Simulation summary

barium platinum tungsten oxide BaPtWO₆ in P312 by PBEsol -> bulk modulus 97 GPa
WH (tungsten monohydride) in P6₃/mmc by HSE06 -> density of states within about 0.4 eV of the Fermi level 0.281 states/eV per atom
tungsten aluminum oxide WAlO₄ in Cmmm, -1.5% uniaxial strain along [001] by r2SCAN -> volume 9.8 Å³/atom; vs lab value: unstrained WAlO4 (C2/m): volume = 9.78 Å³/atom (diffraction)
GaAlB₂N₄ in Pm by MS-PBEl -> computed smallest direct gap 4.296 eV